First-principles data

According to GGA-PBEsol, ordered GaSe₀.₂₅S₀.₇₅ (Pm) has an average volume per atom of 22.8 Å^3/atom.
At the rev-vdW-DF2 level, ordered PbS₀.₃₇₅Se₀.₆₂₅ (Pm) ((001) in-plane biaxial strain of -1.6%) shows an elastic strain energy of 6.952 meV/atom and an avg. in-plane stress (+ = tension) of -2.501 GPa.
At the HSE level, a free-standing 2D crystal of gallium monotelluride shows an ionization potential (IP) of 5.72 eV.
At the GW (G0W0@PBE) level, layered perovskite distrontium titanate shows a calculated E_gap of 3.85 eV. Experiment gives it a band gap of 3.5 eV (powder, UV-Vis against BaSO4).
At the GGA-PBE level, CuFe5Pt2 (Cmmm) shows a density ρ of 11.66 g/cm^3, a ⟨dNN⟩ of 2.603 Å, a lattice parameter a of 7.288 Å, a lattice constant b of 7.692 Å, a length of lattice vector c of 3.722 Å and an avg. NN distance at the Cu site (12 neighbors) of 2.636 Å.
According to optB88-vdW, KBi2 (Fd-3m) (remark: doubtful) has a mean density of states in a window of roughly ±0.2 eV centred on EF of 0.638 states/eV per atom.
According to PBE+D3, ordered CGe₀.₅Si₀.₅ (C2/m) has an average volume per atom of 11.3 Å^3/atom.
At the GGA-PBE level, cubic Cs₂NaFeF₆ (Fm-3m) shows a maximum site-projected spin moment of 4.147 μ_B.
According to GGA-PBE, Y₂GeSiO₇ (C2/m) (C2/m chemical order, 100% hetero-pairs) (remark: doubtful: it includes the strain energy of another functional's geometry) has a formation energy of -2.88 eV atom⁻¹.
According to GGA-PBE, InGa₇P₅As₃ (Cm) (under uniaxial strain of +1% in the [010] direction) has an average volume per atom of 22.7 Å^3/atom.
According to PBE+D3(BJ), Sn₃S₄Se₂ (Cm) ((001) in-plane biaxial strain of -2.25%) (remark: doubtful) has an electron band mass of 0.32 m_0.
According to MACE-MPA-0 (machine-learned potential), La₄Y₂O₉ (R3) (+1% equibiaxial strain in (0001), other strain components zero) has an elastic strain energy of 3.001 meV/atom and an avg. in-plane stress (+ = tension) of 2.990 GPa.
At the SevenNet-0 (machine-learned potential) level, V₂TaNbO₈ (C222) ((001) in-plane biaxial strain of -1.5%) shows an average volume per atom of 12.7 Å^3/atom.
At the PBE+D3(BJ) level, WMoS4 (P-6m2) shows a lattice parameter a of 3.151 Å, a length of lattice vector c of 12.11 Å, a density ρ of 6.508 g/cm^3 and a ⟨dNN⟩ of 2.403 Å.
At the rev-vdW-DF2 level, Cd₄SSe₂Te (Pmm2) shows a mean density of states in a window of roughly ±0.2 eV centred on EF of 0.197 states/eV per atom.
At the GFN1-xTB (tight binding) level, ordered W₀.₂₅Mo₀.₇₅S₂ (Imm2) (under uniaxial strain of +0.75% in the [100] direction) shows an electron band mass of 0.83 m_0.
At the PBE+D3(BJ) level, ZrS2 (I41/amd) shows an average volume per atom of 22.8 Å^3/atom.
According to revTPSS, FeCo3 (Cmmm) (+2.4% biaxial strain in the (001) plane) has a calculated E_gap of 0.00 eV.
According to GGA-PBEsol, ordered Sc₀.₅In₀.₅N (I4₁/amd) has a calculated Eg (direct) of 1.744 eV.
According to GGA-PBE, LaRu3Si2 (P6/mmm) has an average volume per atom of 17.0 Å^3/atom. As measured, LaRu3Si2 (P63/m) has a volume of 16.55 Å³/atom (diffraction).
According to rev-vdW-DF2, TaMoS₂Se₂ (P3m1) ((0001) in-plane biaxial strain of +1.5%) (remark: doubtful: the average over energy may be far from the value at the Fermi level itself, and can even change the other way) has a mean density of states in a window of roughly ±0.4 eV centred on EF of 0.364 states/eV per atom.
At the GFN1-xTB (tight binding) level, a sheet of W3MoS7Te (-1.2% biaxial strain in its plane) shows an electron band mass of 1.44 m_0.
At the GGA-PBEsol level, forsterite (dimagnesium silicate) (Pnma) ([100] axis strained by +1.6%, remaining dimensions unchanged) shows a hole conductivity effective mass (directional harmonic mean) of 2.186 m_0, an elastic strain energy of 1.346 meV/atom and a tension-positive uniaxial stress of 2.987 GPa.
According to GGA-PBEsol, MoGeSi (I4mm) (under uniaxial strain of +3% in the [110] direction) (remark: doubtful) has a mean density of states in a window of roughly ±0.2 eV centred on EF of 0.130 states/eV per atom.